Computed values

Crystal & Space group & System & Functional & Remark & Volume [Å³ per atom] & lab value \\
\hline
Hg₆ZnS₂Se₅ & R3m & - & MACE-MPA-0+D3(BJ) (machine-learned potential) & - & 28 & - \\
IrCu3 & Pmmm & - & PET-OMAD-S (machine-learned potential) & - & 12 & - \\
MAX-phase Mo₂GaC & - & - & AM05 & - & 13 & - \\
AuNiO₂ & R3̄m & - & SevenNet-l3i5 (machine-learned potential) & - & 12 & - \\
Rb₂CsNbO₄ & I4̄2m & - & PBEsol & - & 24 & - \\
Ag₂Ga₂GeO₆ & C2/m & at p = 3 GPa & OFR2 & - & 12 & - \\
Ga₄SiO₈ & C2/m & - & MACE-MPA-0 (machine-learned potential) & - & 11 & - \\
LiZn₂AlSe₄ & I4̄ & - & PET-MAD-S 1.6 (machine-learned potential) & - & 23 & - \\
MgAgAs-type LuNiSb & - & at p = 4 GPa & LDA & - & 18 & LuNiSb (F-43m) at ambient pressure: volume 20.04 Å³/atom (diffraction) \\
ScTaAl4 & F-43m & - & PBEsol & - & 16 & - \\
Sn₅SSe₃Te & R3m & uniaxial [0001] strain of -0.75% & SevenNet-l3i5 (machine-learned potential) & - & 28 & - \\
TeS₂ & P3̄m1 & - & rev-vdW-DF2 & - & 24 & - \\
Tl₄SbBi₃ & P4̄3m & - & rSCAN & - & 41 & - \\
ZrTe₂ & R3̄m & - & LDA & - & 29 & - \\
BaRa₃F₈ & Pm3̄m & - & r2SCAN-L & - & 21 & - \\
Ti₃SSe₅ & P3m1 & - & GFN1-xTB (tight binding) & doubtful: it relaxed to a cell whose proportions differ from the given one's by over 8% & 19 & - \\